{"formula": "Y2AuO2", "sg": "I4/mmm", "xc": "PBEsol", "energy of formation [eV/atom]": -2.67}
{"formula": "Na2RuBr6", "sg": "R-3", "xc": "HISS", "net moment [μB/atom]": 0.22}
{"formula": "K3NaH2O2Cl2", "sg": "Pm", "xc": "r²SCAN", "highest zone-centre vibration of the computed cell [cm⁻¹]": 3784, "energy of mixing from K2HOCl and Na2HOCl in the P21/m structure [meV/atom]": 12.50}
{"formula": "GaSiIO6", "sg": "P312", "xc": "PBEsol", "remark": "without LO-TO splitting", "top optical phonon [cm-1]": 689}
{"formula": "Ba2MgO2I2", "sg": "I4/mmm", "xc": "SevenNet-0 (machine-learned potential)", "remark": "without LO-TO splitting", "top optical phonon [cm-1]": 371}
{"formula": "ZnZr2N", "sg": "R3m", "xc": "PET-OMat-S (machine-learned potential)", "bulk modulus [GPa]": 108}
{"formula": "PbGe2F6", "sg": "C2/m", "xc": "LDA", "hole mass (harmonic mean over directions) [m_e]": 1.308}
{"formula": "NaHO", "sg": "Cmc21", "xc": "r2SCAN+rVV10", "volume [Å³/atom]": 9.7, "lab value": "NaHO (P21/m): volume 10.98 Å³/atom (diffraction)"}
{"formula": "SbRhF6", "sg": "R-3", "xc": "SevenNet-0 (machine-learned potential)", "elastic constant C44 [GPa]": 38.70, "Poisson's ratio (Hill average)": 0.105, "longitudinal speed of sound in a polycrystal [km/s]": 3.332, "transverse speed of sound in a polycrystal [km/s]": 2.214, "elastic Debye temperature [K]": 293.1}
{"formula": "Pt7Zn", "sg": "Fm-3m", "xc": "HSE06", "energy of formation [eV/atom]": -0.26}
{"formula": "CuGaSn", "sg": "F-43m", "xc": "rSCAN", "density of states within about 0.2 eV of the Fermi level [states/eV per atom]": 0.337, "mean Fermi velocity [10⁵ m/s]": 11.97}
{"formula": "trigonal Ti2C", "sg": "R-3m", "xc": "PET-OMAD-S (machine-learned potential)", "shear modulus (Hill average) [GPa]": 55.81, "Young's modulus (Hill average) [GPa]": 146.1, "elastic constant C11 [GPa]": 302.8, "elastic constant C12 [GPa]": 76.28, "elastic constant C13 [GPa]": 50.18, "elastic constant C33 [GPa]": 211.2}